Co4Be3Al [Im-3m] was studied in DFT-r2SCAN, where its net spin moment equals 0.00 μB/atom. HgBe4I10 (mercury beryllium iodide) [I-4] was studied in DFT-r2SCAN, where its V/N equals 51.3 Å3/atom. NaNdF4 (sodium neodymium fluoride) [P3] was studied in DFT-r2SCAN (remark: 4f moments left out), where its net spin moment equals 0.00 μB/atom. Within DFT-HSE06, BeB2CN4 [P-6] is found to have a V/N of 11.3 Å3/atom. The (311) surface of Li3AuZnAlAs3 [C2221] was studied in DFT-r2SCAN (remark: may be polar), where its surface energy σ equals 0.54 J/m^2. CoBe4 intermetallic [I4/m] was studied in DFT-r2SCAN, where its net spin moment equals 0.00 μB/atom. Within r²SCAN+U, TlCuF6 (thallium copper fluoride) [R-3] is found to have an enthalpy of formation of -1.79 eV/atom. 2H-MoS2 [P63/mmc] (carriers: holes) was studied in PBEsol, with the gap widened to HSE06's, where its electronic dielectric constant with a scissor shift to the HSE06 band gap equals 10.7 and its static dielectric constant with the band gap corrected to the HSE06 value equals 10.8. SrHoNiH5 [P213] was studied in DFT-r2SCAN, where its enthalpy of formation equals -0.59 eV/atom. Sc3C2O [Immm] (no spin) was studied in DFT-r2SCAN, where its enthalpy of formation equals -1.51 eV/atom. Within HSE06+D3, Cd2ZnO3 (cadmium zinc oxide) [Cmc21] is found to have an enthalpy of formation of -1.18 eV/atom. rhombohedral BiI3 [R-3] was studied in r²SCAN+rVV10, where its rigidity modulus equals 7 GPa and its E equals 18 GPa. A (112) slab of MgAuSb (magnesium gold antimonide) [I-4c2] was studied in r²SCAN+rVV10, where its surface energy σ equals 0.75 J/m^2. Tl2Ta2Si3O12 [P213] (temperature: 300) was studied in DFT-r2SCAN, where its κ_lat along the highest-conductivity axis (T = 300 K, r²SCAN) equals 0.84 W/m·K, its isotopically pure average lattice thermal conductivity at 300 K (r2SCAN, BTE) equals 0.84 W/m·K, its four-phonon (4ph) share of scattering among the phonons responsible for heat transport at 300 K from the Peierls–Boltzmann equation in r2SCAN equals 16.2 %, its phonon mean free path at 50% cumulative lattice thermal conductivity at 300 K (BTE, r2SCAN) equals 1.4 nm, its κ_lat along the a axis at 300 K from the phonon Boltzmann equation in r2SCAN equals 0.84 W/m·K and its lattice thermal conductivity along the b axis at 300 K (BTE, r2SCAN) equals 0.84 W/m·K. Within r²SCAN+rVV10, CsDyCdTe3 (cesium dysprosium cadmium telluride) [Cmcm] is found to have a maximum M_2 (longitudinal acoustic mode) of 176.80 10⁻¹⁵ s³/kg, a largest Brillouin scattering figure of merit n⁷p²/ρv of 1179.6 10⁻⁹ m² s/kg, an orientation-averaged dn/dp of 54.37 10⁻³ per GPa and a max. stress optical coefficient (SOC) of 24.33 per TPa. Within r²SCAN+rVV10, the (001) surface of Ga6Se5S4 [Pmmn] is found to have an ionisation energy of 5.25 eV. WB6O12 [R-3] was studied in DFT-HSE06, where its theoretical minimum direct band gap equals 4.99 eV. Within DFT-r2SCAN, Ni3PtZn4 [P4/mmm] is found to have a resistivity ρ at 300 K of 4.0 micro-ohm cm. DyAlB4 (dysprosium aluminum boride) [Pbam] was studied in DFT-r2SCAN, where its mass density equals 6.34 g/cm³, its signed distance to the hull of all other phases (positive above) equals 9 meV atom⁻¹ and its density of states at the Fermi level equals 0.11 per eV per atom. Within DFT-r2SCAN, YNiCu4 [P-6m2] is found to have a net spin moment of 0.00 μB/atom. A (103) slab of Sr21La6O26 (strontium lanthanum oxide) [I4/mmm] was studied in DFT-r2SCAN, where its surface energy σ equals 0.64 J/m^2. Within DFT-HSE06, GeO2 [P2/m] is found to have an enthalpy of formation of -1.66 eV/atom. Measurements on GeO2 (phase not stated) find a formation enthalpy of -580 kJ/mol, or -2.004 eV/atom (298 K). zinc-blende GaSb [F-43m] (temperature: 300) was studied in Boltzmann equation in r²SCAN+rVV10, where its mean κ_lat at T = 300 K obtained by solving the phonon Boltzmann equation with r2SCAN force constants equals 37.53 W/m·K, its lattice contribution to the thermal conductivity along the least conducting axis at 300 K, calculated by solving the BTE with the r²SCAN functional equals 37.53 W/m·K, its κ_ph anisotropy ratio (max/min, 300 K, r2SCAN-BTE) equals 1.00, its mean relative phonon linewidth at 300 K (dispersion-corrected r2SCAN) equals 0.5 % and its relative coherence contribution to the lattice thermal conductivity at 300 K (BTE, r2SCAN) equals 0.43 %. Experiment gives GaSb (F-43m) a thermal conductivity of 0.33 W/(cm K) (cubic, 300 K). Within DFT-r2SCAN, GaAsO4 [Cmmm] is found to have a V/N of 9.5 Å3/atom. When GaAsO4 (P3121) is measured, the volume is 13.61 Å³/atom (173 K, diffraction).